Simulation summary

Within PET-OMAD-S (machine-learned potential), IrLaP [I41md] is found to have a cell volume per atom of 20.2 A^3/atom.

ZnHgTe2 [P-4m2] was studied in DFT (PBEsol), where its K0 equals 46 GPa.

Within Stillinger-Weber (force field), HgCdS2 [P3m1] (-2% uniaxial strain along [11-20]) is found to have an energy relative to the unstrained structure of 2.785 meV atom⁻¹ and an applied uniaxial stress (σ > 0 for tension) of -1.782 GPa.

Within r2SCAN+D3(BJ), LiAsF4 [C2/m] is found to have a Voigt–Reuss–Hill shear modulus of 18.35 GPa, a VRH Young's modulus of 46.26 GPa and a νH of 0.260.

ZrSi5N8 [I-4] was studied in HSE06@PBE, where its theoretical band gap Eg equals 4.74 eV.

Pt2FeMn [I-4m2] (-1.5% uniaxial strain along [001], other dimensions held) was studied in r2SCAN+rVV10, where its theoretical band gap Eg equals 0.00 eV.

Within DFT (r2SCAN), GaIn3N4 [Pm] (on the lattice of In3AlN4) is found to have a theoretical Eg (direct) of 0.419 eV.

Sc4YN5 [R-3m] was studied in MACE-MPA-0+D3(BJ) (machine-learned potential), where its heat of formation equals -2.04 eV/atom.

rock salt sodium bromide (at 1.5 GPa) was studied in GLLB-SC, where its effective mass of electrons equals 0.36 m0.

W3MoO12 [P4/mmm] (+2.4% biaxial strain in the (110) plane, other dimensions held) was studied in RPBE (remark: doubtful: the gap is so narrow that the bands may be crossed or inverted), where its theoretical Eg (direct) equals 0.176 eV.

Within PBE+D3(BJ), As2Sb2SeTe5 [R3m] is found to have a crystal density of 6.514 g/cm^3, an average distance from each atom to its closest neighbor of 2.909 Å, an a of 4.111 Å, a cell length c of 58.02 Å and an average of the 6 shortest interatomic distances from the As site of 2.879 Å.

An ultrathin sheet of BiAgCl4 was studied in RPBE, where its ionisation energy equals 6.65 eV.

rutile titania (-2.4% uniaxial strain along [001], other dimensions held) was studied in PBE+D3(BJ)-ATM (remark: doubtful), where its effective mass of electrons equals 0.81 m0. Experimentally, unstrained TiO2 (anatase, I41/amd) has an electron mass of 1 m_e (approximate).

Within MACE-MPA-0 (machine-learned potential), NiWTi2Si4 [Pm] is found to have a cell volume per atom of 13.7 A^3/atom.

Ni2CoSi6 [Immm] (-1.5% biaxial strain in the (001) plane, other dimensions held) was studied in MACE-MPA-0 (machine-learned potential), where its energy relative to the unstrained structure equals 8.399 meV atom⁻¹ and its mean biaxial stress (tension positive) equals -7.151 GPa.

tetragonal BTO [P4mm] (-0.75% biaxial strain in the (001) plane) was studied in DFT (PBE), where its cell volume per atom equals 13.5 A^3/atom. Experiment gives unstrained BaTiO3 (P4mm) a volume of 12.81 Å³/atom (298 K, diffraction).

Co8NbTaTi2 [R3m] (at 2.5 GPa) was studied in DFT (PBE), where its cell volume per atom equals 12.3 A^3/atom.

MoTiTe4 [P4/mmm] (-1.5% biaxial strain in the (001) plane) was studied in vdW-DF-cx, where its net magnetic moment μ equals 0.32 μB per atom.

Bi2Au3 [P-3m1] was studied in DFT (PBEsol) (remark: doubtful: it includes the strain energy of another functional's geometry), where its heat of formation equals 0.04 eV/atom.

W2ScNaO8 [I-4] was studied in PET-MAD-S 1.6 (machine-learned potential), where its wavenumber of the lowest-lying optical phonon at the Brillouin zone centre (negative if imaginary) equals 87.70 cm^-1.

Within MACE-MPA-0 (machine-learned potential), HfGeO4 [P-4m2] is found to have a wavenumber of the lowest-lying optical phonon at the Brillouin zone centre (negative if imaginary) of 37.00 cm^-1.

ZnGeN2 [P-6m2] was studied in DFT (r2SCAN) (remark: doubtful: it includes the strain energy of another functional's geometry), where its heat of formation equals 0.69 eV/atom.

Within DFT (PBEsol), MoHfLi2O6 [R3] (remark: doubtful) is found to have an orientationally averaged effective hole mass (harmonic average) of 2.672 m0.

In2Ga3AlSb6 [Cm] was studied in PET-MAD-S 1.6 (machine-learned potential), where its wavenumber of the lowest-lying optical phonon at the Brillouin zone centre (negative if imaginary) equals 38.76 cm^-1.